Compound  Space group  expt.  Functional  Result
Cu2 Hf1 Se3  C2/m  -  r²SCANh  magnetization M 0.00 μB per atom
Ac1 N1 Sn1  C2/m  -  GGA-PBEsol  enthalpy of formation -0.79 eV per atom
As1 Ba1 Mn1  P4/nmm  -  r²SCAN  maximum magnetic moment on an individual atom 3.90 μ_B; magnetization 0.00 T; magnitude of the spin polarisation of the Fermi-level density of states 0.0 %; energy of the lowest non-ferromagnetic order relative to the ferromagnetic state -213 meV per magnetic atom
Ag3 Bi4 La3  I-43d  -  HSE  computed VBM–CBM gap 0.76 eV
Ag1 Pa1 Se3  Cmcm  -  HSE  computed VBM–CBM gap 0.60 eV
Eu2Al3Sn3  Pmmm  -  r²SCAN  cell volume per atom 23.4 A^3/atom
F6 Fe2 Rb1  Imma  F6 Fe2 Rb1 (Pnma): volume 14.78 Å³/atom (296 K, diffraction)  r²SCAN+U  cell volume per atom 15.7 A^3/atom
LaSbN2  P212121  -  diffusion Monte Carlo on cohesion (with LDA's fixed nodes, against r²SCAN+rVV10)  DMC correction to the cohesive energy -0.01 eV per atom